Formula & Symmetry & Case & Functional & Result & measured \\
\hline
GdNpSe$_{4}$ & Imm2 & 155Gd Mössbauer spectroscopy & r2SCAN+rVV10 & Mössbauer quadrupole coupling of gadolinium -1.02 mm/s; electric field gradient V$_{zz}$ at Gd -2.32 ×10²¹ V/m²; gadolinium electric field gradient (EFG) asymmetry parameter 0.26 & - \\
LaGd$_{2}$Mg$_{3}$Ir$_{2}$Pt & Amm2 & 193Ir Mössbauer spectroscopy & r²SCAN & nuclear quadrupole splitting of Ir 2.77 mm/s; electric field gradient V$_{zz}$ at Ir 16.7 ×10²¹ V/m²; iridium electric field gradient (EFG) asymmetry parameter 0.68 & - \\
Cd$_{2}$Sn$_{2}$Sb$_{3}$P & C2 & - & r2SCAN+rVV10 & rms vibrational amplitude of cadmium along a single axis at T = 298 K 0.143 angstrom; rms vibrational amplitude of tin along a single axis at T = 298 K 0.115 angstrom; rms vibrational amplitude of antimony along a single axis at T = 298 K 0.119 angstrom; rms vibrational amplitude of phosphorus along a single axis at T = 298 K 0.114 angstrom & - \\
Co$_{4}$Si & I4/m & - & r²SCAN & magnetic ordering (Curie) temperature 970 K; magnetic transition temperature from mean-field theory (MFT) 1350 K; Curie–Weiss θ 1350 K; bandwidth of the spin-wave dispersion 667 meV; spin-wave stiffness constant D 391 meV Å²; exchange stiffness constant 19 pJ/m & - \\
rhombohedral Sb$_{2}$Se$_{3}$ & - & - & HSE06 + spin-orbit coupling & Seebeck coefficient S$_{a}$ of the undoped material at 900 K -38 μV/K & - \\
CrNiAl$_{2}$ & P4/mmm & - & r2SCAN + spin-orbit coupling & orbital moment per Cr atom (M ∥ c) 0.002 μ_B; μ$_{orb}$ of Cr (spins ∥ a) -0.002 μ_B & - \\
Cd$_{4}$ZnO$_{5}$ & R3m & holes & HSE06 + spin-orbit coupling & Seebeck coefficient at 600 K and a carrier concentration of 1e+18 cm⁻³ 726 μV/K; Seebeck coefficient at 600 K and a carrier concentration of 1e+19 cm⁻³ 528 μV/K; Seebeck coefficient at 600 K and a carrier concentration of 1e+20 cm⁻³ 332 μV/K; Seebeck coefficient at 600 K and a carrier concentration of 1e+21 cm⁻³ 158 μV/K & - \\
Th$_{2}$Se$_{5}$ & Pbcn & at the r2SCAN geometry & G0W0@PBE & calculated minimum direct band gap 1.40 eV & - \\
MgCo$_{3}$In$_{2}$ & P4/mmm & - & r2SCAN + spin-orbit coupling & magneto-crystalline anisotropy energy density K$_{MCA}$ 0.77 MJ/m³; magnetic anisotropy energy (MAE) 0.15 meV per magnetic atom & - \\
Sr$_{2}$AlNbO$_{6}$ & Fm-3m & vanadium on the Nb site, defect formation energy minimized over growth conditions & r2SCAN with HSE06 band edges & formation energy E$_{f}$ of the defect with charge +2 for a Fermi level at the top of the valence band 0.01 eV; formation energy E$_{f}$ of the defect with charge +1 for a Fermi level at the top of the valence band 0.25 eV; formation energy E$_{f}$ of the defect with charge 0 for a Fermi level at the top of the valence band 0.89 eV; formation energy E$_{f}$ of the defect with charge -1 for a Fermi level at the top of the valence band 3.66 eV; formation energy E$_{f}$ of the defect with charge -2 for a Fermi level at the top of the valence band 7.24 eV; formation energy E$_{f}$ of the defect with charge -3 for a Fermi level at the top of the valence band 11.98 eV & - \\
BaMn(PO$_{4}$)$_{2}$ & C2/m & - & r2SCAN + spin-orbit coupling & μ$_{orb}$ of Mn (spins ∥ [−0.37 0.07 1]) -0.016 μ_B; orbital magnetic moment of manganese with spins along [2 −1 1] -0.017 μ_B & - \\
Na$_{3}$Pa$_{2}$NpN$_{6}$ & C2/m & - & r²SCAN & mean Bader effective charge Q$_{B}$ of Na 0.84 e; mean Bader effective charge Q$_{B}$ of Pa 2.50 e; mean Bader effective charge Q$_{B}$ of Np 2.22 e; mean Bader effective charge Q$_{B}$ of N -1.62 e & - \\
Pd$_{2}$Ag$_{2}$AuIn$_{2}$ & C2/m & - & r²SCAN & electric field gradient V$_{zz}$ at Au -16.3 ×10²¹ V/m²; gold electric field gradient (EFG) asymmetry parameter 0.19; magnitude of C$_{Q}$(Au) 215 MHz; highest-frequency Au NQR line 108 MHz & - \\
Dy$_{3}$Co$_{11}$B$_{4}$ & P6/mmm & - & r²SCAN & ω$_{p}$ 2.70 eV; root-mean-square Fermi velocity 2.69 ×10⁵ m/s; ρλ 21.2 ×10⁻¹⁶ Ω m²; lowest Drude plasma frequency 2.50 eV; Drude plasma energy (maximum over directions) 3.07 eV; resistivity–mean free path product along the best axis 20.5 ×10⁻¹⁶ Ω m² & - \\
rhombohedral LaAlO3 & R-3c & F on O's site next to a vacancy of O & r²SCAN & triple donor level (3+/2+) above E$_{v}$ 2.62 eV; double donor level (2+/1+) above E$_{v}$ 3.01 eV & - \\
TaCoRuGa & F-43m & - & r2SCAN + spin-orbit coupling & μ$_{orb}$ of Ru (spins ∥ a) 0.004 μ_B & - \\
SrCaMgSbAs & Cmc2$_{1}$ & O on the As site (O$_{As}$) & DD-RSH-CAM & donor level (1+/0) above E$_{v}$ 1.17 eV; donor level (1+/0) below E$_{c}$ 0.53 eV; acceptor level (0/1-) above E$_{v}$ 1.42 eV; acceptor level (0/1-) below E$_{c}$ 0.28 eV & - \\
CaAl$_{2}$SiN$_{4}$ & Pmn2$_{1}$ & - & r²SCAN & largest linear electro-optic coefficient 0.38 pm/V; largest EO figure of merit n³r 3.59 pm/V; largest n³r divided by the dielectric constant along the field 0.39 pm/V & - \\
Al11O15N & P1 & - & r²SCAN & area % of the strongest Raman peak 7 & - \\
Sr2Ca & P-3m1 & - & r²SCAN & magnetisation μ$_{0M}$ 0.002 T; DOS spin polarization at E$_{F}$ 9 % & - \\
CsCl-type PuAs & - & - & r²SCAN & energy of the lowest plasmon mode 15.37 eV & - \\
Pd2N2F3 & C2/m & - & r2SCAN+rVV10 shifted to the HSE06 gap & real refractive index (589 nm) 1.77 & - \\
AlAs$_{1-x}$Sb$_{x}$ (x = 0.1875)–Al$_{x}$Ga$_{1-x}$As (x = 0.6875) heterointerface on a (001) AlAs$_{0.8125}$Sb$_{0.1875}$ substrate & - & - & HSE06 + spin-orbit coupling & conduction-band offset (Al$_{0.6875}$Ga$_{0.3125}$As minus AlAs$_{0.8125}$Sb$_{0.1875}$) 0.052 eV & - \\
BaSrAu & C2/m & - & r2SCAN+rVV10 & magnetic moment per atom 0.0 μ_B/atom & - \\
Zn$_{4}$MnS$_{5}$ & P3m1 & - & r²SCAN & rms vibrational amplitude of zinc along a single axis at T = 0 K 0.047 angstrom; rms vibrational amplitude of manganese along a single axis at T = 0 K 0.051 angstrom; rms vibrational amplitude of sulfur along a single axis at T = 0 K 0.050 angstrom & - \\
Ca$_{8}$PN$_{4}$ & F-43m & - & r²SCAN & cell volume per atom 23 Å3/atom & - \\
Sc$_{5}$MnCo$_{6}$ & Immm & - & r2SCAN + spin-orbit coupling & μ$_{orb}$ of Mn (spins ∥ a) 0.014 μ_B; orbital magnetic moment of manganese with spins along the b axis 0.014 μ_B & - \\
Ti$_{4}$CrAu$_{3}$ & P4/mmm & - & r2SCAN + spin-orbit coupling & orbital moment per Cr atom (M ∥ c) -0.008 μ_B; μ$_{orb}$ of Cr (spins ∥ a) -0.006 μ_B & - \\
Ni$_{2}$RhS$_{4}$ & Imma & - & r²SCAN & universal anisotropy index A^U 0.06 & - \\
SbSeI & Pnma & - & revTPSS & cell volume per atom 32 Å3/atom & volume 31.15 Å³/atom (diffraction) \\
BiInS$_{2}$ & C2/c & - & HSE06 + spin-orbit coupling & undoped Seebeck coefficient α at 300 K (scattering rate ∝ DOS) -2 μV/K; undoped Seebeck coefficient α at 600 K (scattering rate ∝ DOS) -4 μV/K; undoped Seebeck coefficient α at 900 K (scattering rate ∝ DOS) -6 μV/K & - \\
BaAu$_{2}$GeS$_{4}$ & C222$_{1}$ & - & r²SCAN & magnitude of C$_{Q}$(Au) 622 MHz; highest-frequency Au NQR line 313 MHz; germanium electric field gradient (EFG) asymmetry parameter 0.18 & - \\